DFT results

1. YPt2In3 intermetallic (P6/mmm): r2SCAN compression modulus 112 GPa
2. 2H-niobium diselenide: r2SCAN+rVV10 EFG tensor eigenvalue Vzz for Nb -7.92 ×10²¹ V/m², η of the EFG at Nb 0.00, magnitude of CQ(Nb) 61.3 MHz, highest Nb NQR frequency 10.2 MHz, EFG tensor eigenvalue Vzz for Se -6.27 ×10²¹ V/m², η of the EFG at Se 0.00; vs lab value: quadrupole coupling = 62 MHz (for Nb, roughly, for ⁹³Nb, above the charge-density-wave transition, by nuclear magnetic resonance)
3. Zr3TiZn2 (P4/mmm): r2SCAN Zr 4d partial density of states at the Fermi level per eV per Zr atom 0.80, Ti 3d partial density of states at the Fermi level per eV per Ti atom 0.76, Zn 3d partial density of states at the Fermi level per eV per Zn atom 0.012
4. sodium zinc antimonide (NaZnSb) (P4/nmm): r2SCAN color coordinate L* 72, a* value -2, CIELAB b* -5, C*ab 5